First-principles data

MgCd₂SSe₂ (#71) by HSEsol => theoretical smallest direct gap 1.193 eV
As₂Se₃ (#164), nanosheet, 1-layer by MS1 => hole mass (harmonic mean over directions) 0.485 m_e
CoCuSn₆ (#148), (10-10) surface plane, film 8.8 angstroms in thickness by HSE06 hybrid DFT => density of states within about 0.2 eV of the Fermi level 0.360 states/eV per atom
Cu2NiAlTe4 (I-42m) by PBEsol+DMFT => largest lasting moment of a d shell in the paramagnet 0.298 μB, largest instantaneous moment of a d shell 1.029 μB, mass enhancement of the quasiparticles 1.379
BaAlBO₃F₂ (#190) by RS-DDH => theoretical widest gap near the Fermi level 10.10 eV, theoretical gap between filled and empty levels 10.10 eV [experimental value: optical gap 7.52 eV (UV absorption edge)]
Ti₃In₂ (#166), (0001) surface plane, film 4.9 angstroms in thickness by DFT (PBEsol) => work function 4.4 eV
ordered InP₀.₈Sb₀.₂, slab cut parallel to the (010) plane, t_film ≈ 11 Å, surface ∥ parent {110}_cubic, outermost P → As by TASK => theoretical band gap 1.3 eV
Al₄TiGeO₁₀ (#38), neutral Ti antisite on the Al site (site 2 of 2), 48-atom supercell, referenced to the pure elements by r2SCAN+D3(BJ) => formation energy 0.8 eV
NaScBi₂O₆ (#146) by DSH => theoretical gap between filled and empty levels 2.294 eV
AgCu4 (P4/mmm) by DFT (PBEsol) => volume 12 Å³ per atom
CaGe2O5 (P-1), Cu substituting for Ge (site 3 of 3), 1 in 8 by DFT (PBEsol) => net spin moment of the cell 3 μB, largest spin moment on one atom 0.935 μB
Mg₂MnI₆, neutral vacancy on the I sublattice in a sheet, 36-atom supercell, referenced to the pure elements by DFT (PBEsol) => formation energy 2.9 eV
LaBi₃In₄O₁₂ (#6) by HSE06 hybrid DFT => theoretical band gap 4.0 eV
Mg₂Y₃Au₃In (#38), (010) surface plane, film 6.5 angstroms in thickness by DFT (PBEsol) => work function 3.4 eV
Zr8GaCo3 (P422) by r2SCAN meta-GGA => density 7.195 g/cm³, mean distance to the nearest neighbour 2.697 Å, lattice constant a 6.464 Å, lattice constant c 5.392 Å, mean distance from Co to its 10 nearest neighbours 2.732 Å, mean distance from Ga to its 10 nearest neighbours 2.799 Å
TlCdSbCl₆ (#149), (11-20) surface plane, film 3.4 angstroms in thickness by HSEsol => electron affinity 4.1 eV
La₅CSe₄ (#79), neutral interstitial La, 40-atom supercell, referenced to the pure elements by PET-OMAD-S (machine-learned potential) => formation energy 1.9 eV
Y₃Ag₂In (#123), (110) surface plane, film 10.2 angstroms in thickness by r2SCAN meta-GGA => density of states within about 0.2 eV of the Fermi level 0.798 states/eV per atom
CsCdInP₂ (#12), (100) surface plane, film 6.8 angstroms in thickness by HSE06 hybrid DFT => theoretical smallest direct gap 1.570 eV
HfTiFeIr (#216), neutral vacancy on the Hf sublattice, 32-atom supercell, referenced to the pure elements by DFT (PBEsol) => formation energy 3.2 eV
Cu2InBS4 (I-4), As substituting for S, 1 in 20 by PBE0 => theoretical gap between filled and empty levels 1.360 eV, net spin moment of the cell 1 μB, largest spin moment on one atom 0.177 μB
NaCoF₃ (#63), (110) surface plane, film 11.4 angstroms in thickness by HSE06 hybrid DFT => net magnetic moment 0.6 μB per atom
Hf4Zr3C7 (R3m), neutral Hf vacancy (site 2 of 4), 42-atom cell by r2SCAN meta-GGA => mean outward shift of the defect site's first shell of neighbours 0.134 Å, largest shift of a host atom 0.141 Å
Co₂AuSe₄ (#141), Te dopant on a Se site, on 1 of 16 sublattice sites by PET-OMat-S (machine-learned potential) => substitution energy 0.2 eV
W₆Ag (#12), (110) surface plane, film 8.1 angstroms in thickness by optB88-vdW (remark: doubtful: it includes the strain energy of another functional's geometry) => surface energy 3.4 J/m²
Ti₅Ga₂Sn (#69), Ge dopant on a Sn site, on 1 of 4 sublattice sites by HSE06 hybrid DFT => density of states within about 0.4 eV of the Fermi level 0.694 states/eV per atom
HfPtS₂Se₂ (#156), Te dopant on a Se site (next to 3 Pt), on 1 of 8 sublattice sites by HSE06+D3(BJ) => theoretical widest gap near the Fermi level 0.400 eV, theoretical gap between filled and empty levels 0.400 eV
In₃Ga₅Al₂As₂Sb₈ (#6) by N12 => volume 29 Å³ per atom
NaGaO₂ (#122), (110) surface plane, film 3.7 angstroms in thickness by r2SCAN meta-GGA => ionization potential 5.7 eV
Ti₂VSn (#123), (110) surface plane, film 4.7 angstroms in thickness by HSE06 hybrid DFT => net magnetic moment 0.8 μB per atom
NiAs-type TiSe (P63/mmc), Ru substituting for Ti, 1 in 18 by r2SCAN-L (remark: doubtful: it includes the strain energy of another functional's geometry) => substitution energy 2.3 eV
Mg₂Ga₂S₂Se₃ (#164) by TM => mean electron effective mass 0.17 electron masses